monoclinic benzene (C6H6): theory against experiment

Volume. Experiment gives 9.30 Å³/atom (298 K, diffraction) and 8.58 Å³/atom (296 K, diffraction). Calculations give 9.287 Å³/atom with r2SCAN+D4, 9.437 Å³/atom with HSE06+D3(BJ), 9.535 Å³/atom with HSE06+D3, 9.188 Å³/atom with rVV10, 9.156 Å³/atom with r2SCAN+D3(BJ), 9.254 Å³/atom with PET-OMat-S+D3(BJ) (machine-learned potential), 9.303 Å³/atom with r2SCAN+D3(BJ)-ATM, 8.332 Å³/atom with LDA and 8.781 Å³/atom with PET-OMAD-S+D3(BJ) (machine-learned potential).